{"compound": "Ge5SSe2Te2", "space_group": "R3m", "system": "+2% biaxial strain in the (0001) plane, other dimensions held", "method": "PET-OMat-S (machine-learned potential)", "lowest zone-centre optic mode frequency (negative when imaginary) [1/cm]": 29.51}
{"compound": "In2Al3P5", "space_group": "I-4m2", "method": "PET-MAD-S 1.6 (machine-learned potential)", "heat of formation [eV per atom]": -0.57}
{"compound": "anatase TiO2", "system": "uniaxial strain ε = +1% along [110]", "experiment": "TiO2 (I41/amd): thermal conductivity = 13.9 W/(m K) (film, 345 nm, in the basal plane, 295 K, beam-offset time-domain thermoreflectance), thermal conductivity = 4.3 W/(m K) (film, 345 nm, along c, 295 K, time-domain thermoreflectance); TiO2 (anatase, I41/amd): thermal conductivity = 5.7 W/(m K) (300 nm polycrystalline sputtered film, through-thickness, electrical conductivity below 3 S/m, pulsed light heating thermoreflectance)", "method": "PET-MAD-S 1.6 (machine-learned potential)", "average lattice thermal conductivity at room temperature [W/(m·K)]": 7.961, "κph(300 K) perpendicular to the c axis [W/(m·K)]": 9.631, "lattice thermal conductivity κL along c at room temperature [W/(m·K)]": 4.621, "average lattice thermal conductivity of the isotopically pure crystal at room temperature [W/(m·K)]": 7.982}
{"compound": "CoAg5", "space_group": "Cmmm", "method": "HSEsol", "remark": "not the ground state", "density of states N(E) averaged over approximately EF ± 0.2 eV [states/eV per atom]": 0.244, "maximum site-projected spin moment [μ_B]": 2.066}
{"compound": "ordered Cd0.4Hg0.6S0.6Se0.4", "space_group": "#44", "system": "(001) in-plane biaxial strain of -2.4%", "method": "HSE12s", "volume [Å³/atom]": 26.6}
{"compound": "AgNi7", "space_group": "#123", "method": "LDA", "computed electronic band gap [eV]": 0.00}
{"compound": "Zn2Si", "space_group": "Fm-3m", "system": "+1% biaxial strain in the (001) plane", "method": "PBEsol", "volume [Å³/atom]": 16.5}
{"compound": "Hf2BSe", "space_group": "#160", "method": "TM", "volume [Å³/atom]": 16.5}
{"compound": "Ta2RuCu", "space_group": "#65", "method": "LDA (VWN)+SOC", "density of states N(E) averaged over approximately EF ± 0.2 eV [states/eV per atom]": 0.745, "average vF [10⁵ m/s]": 4.632}
{"compound": "FeB", "space_group": "#63", "experiment": "a = 2.951, b = 7.564, c = 2.953 Å (powder, X-ray diffraction, on the paper's own axes); FeB (Pnma): density = 6.706 g/cm³ (X-ray)", "method": "r2SCAN", "unit cell dimension a [angstrom]": 2.906, "length of lattice vector b [angstrom]": 7.594, "unit cell dimension c [angstrom]": 2.922, "mass per unit volume [g/cc]": 6.866, "nearest-neighbor distance averaged over all atoms [angstrom]": 1.961, "smallest first-neighbour distance of iron [angstrom]": 2.147}
{"compound": "ordered Al0.75In0.25As0.25Sb0.75", "space_group": "#8", "method": "PET-OMat-S (machine-learned potential)", "volume [Å³/atom]": 29.8}
{"compound": "SrLaPd2P2", "space_group": "#164", "method": "PET-MAD-S 1.6 (machine-learned potential)", "lowest zone-centre optic mode frequency (negative when imaginary) [1/cm]": 79.69}
{"compound": "Zr2RuHg", "space_group": "#123", "method": "optB86b-vdW", "volume [Å³/atom]": 19.3}
{"compound": "AgCl3", "space_group": "#166", "method": "GFN1-xTB (tight binding)", "computed electronic band gap [eV]": 1.74}
{"compound": "ordered Mg0.25Hg0.75S0.75Te0.25", "space_group": "#31", "system": "same cell size and shape as CdHg3S3Te", "method": "PBEsol", "lowest zone-centre optic mode frequency (negative when imaginary) [1/cm]": 21.82}
{"compound": "ordered Ca2Pd2Zn0.5Cd0.5", "space_group": "#12", "method": "PBEsol", "lowest zone-centre optic mode frequency (negative when imaginary) [1/cm]": 62.29}
{"compound": "Al4P3As", "space_group": "I-42m", "system": "+2.4% uniaxial strain along [001]", "method": "DD-r²SCANH", "computed electronic band gap [eV]": 2.19}
{"compound": "MgZn2Te3", "space_group": "#36", "method": "CAM-B3LYP", "remark": "without LO-TO splitting", "ω_max(Γ) [1/cm]": 253}
{"compound": "AgCu2AsTe4", "space_group": "I-42m", "system": "+1.6% biaxial strain in the (001) plane, other dimensions held", "method": "r2SCAN", "lowest zone-centre optic mode frequency (negative when imaginary) [1/cm]": 38.01}
{"compound": "Sc4SiSe3", "space_group": "I4/mmm", "method": "r2SCAN", "lowest zone-centre optic mode frequency (negative when imaginary) [1/cm]": 101.2}
{"compound": "FrNaHgS2", "space_group": "I-4m2", "method": "r2SCAN", "remark": "doubtful", "ε(0)": 14.5}
{"compound": "Ti3S4Te2", "space_group": "#156", "method": "LDA", "volume [Å³/atom]": 20.1}
{"compound": "Lu2BiSbO6", "space_group": "R3", "method": "DD-r²SCANH", "computed electronic band gap [eV]": 5.39}
{"compound": "EuNi3", "space_group": "#166", "method": "r2SCAN", "isotropic aggregate VP [km s⁻¹]": 4.047, "transverse elastic wave velocity in the polycrystal [km s⁻¹]": 2.155, "θD from the mean sound velocity [K]": 279.1}
{"compound": "AuAg2Zn", "space_group": "#12", "method": "HSE12s", "computed electronic band gap [eV]": 0.00}
{"compound": "ordered Ga0.5Al0.5Sb", "space_group": "#160", "system": "(0001) in-plane biaxial strain of +2.4%", "method": "r2SCAN", "strain perpendicular to the (0001) plane [%]": -1.078}
{"compound": "ordered In0.5Ga0.5As0.25Sb0.75", "space_group": "#25", "system": "(100) biaxial strain, ε∥ = +2%, ε⊥ = 0", "method": "PBEsol", "strain energy per atom [meV per atom]": 8.192, "mean biaxial stress (tension positive) [GPa]": 2.133}
{"compound": "Ti2V2Au", "space_group": "#139", "method": "PBEsol", "remark": "without LO-TO splitting", "ω_max(Γ) [1/cm]": 297}
{"compound": "BaYTe2", "space_group": "R-3m", "method": "r2SCAN", "density of states N(E) averaged over approximately EF ± 0.2 eV [states/eV per atom]": 0.458, "average vF [10⁵ m/s]": 5.711, "orientationally averaged unscreened plasma frequency [eV]": 3.762, "ab-plane unscreened plasma frequency [eV]": 3.904, "ωp ∥ c [eV]": 3.462, "mean ρ0 × λ over crystal directions [10⁻¹⁶ Ω m²]": 22.67}
{"compound": "HfZr2Se6", "space_group": "P-31m", "method": "r²SCAN+D3(BJ)", "unit cell dimension a [angstrom]": 6.536, "unit cell dimension c [angstrom]": 6.185, "mass per unit volume [g/cc]": 6.058, "nearest-neighbor distance averaged over all atoms [angstrom]": 2.672, "average bond length from Se to its 3 closest atoms [angstrom]": 2.682}
{"compound": "Mo4IrPt3", "space_group": "#38", "method": "OFR2", "volume [Å³/atom]": 14.9}
{"compound": "hexagonal Y2O3", "space_group": "#164", "system": "(0001) in-plane biaxial strain of +2.4%", "experiment": "unstrained Y2O3 (Ia-3): volume = 14.90 Å³/atom (295 K, diffraction)", "method": "mBEEF", "volume [Å³/atom]": 13.9}